rev-vdW-DF2 run on HfMoTe2S2 (P-3m1) finished: volume = 23.8 Å³ per atom
r2SCAN+rVV10 run on Li2In2TeS3 (C2) finished: volume = 24.7 Å³ per atom
r2SCAN+U run on nickel perchlorate (Pa-3) finished: volume = 11.5 Å³ per atom
r²SCAN run on CsZnAlAs2 (I-4m2) finished: volume = 26.2 Å³ per atom
r²SCAN run on Sc2SiBSe (P-6m2) finished: volume = 15.9 Å³ per atom
r²SCAN run on SrMo2O7 (P2_1/c) finished: volume = 20.7 Å³ per atom
r2SCAN+rVV10 run on scandium sesquisulfide (R-3c) finished: volume = 21.0 Å³ per atom
r²SCAN run on vanadyl molybdate (P4/n) finished: volume = 13.2 Å³ per atom; vs experimental value: volume 13.30 Å³/atom (diffraction)
GGA-PBEsol run on Ta4GeSi7 (C2) finished: volume = 14.6 Å³ per atom
r²SCAN run on Al4SiC2 (Fd-3m) finished: volume = 13.9 Å³ per atom
r2SCAN+rVV10 run on Tl2SnSe2 (R-3m) finished: volume = 29.6 Å³ per atom
r²SCAN run on Lu2Sc2SiBiTe2 (Cmmm) finished: volume = 25.8 Å³ per atom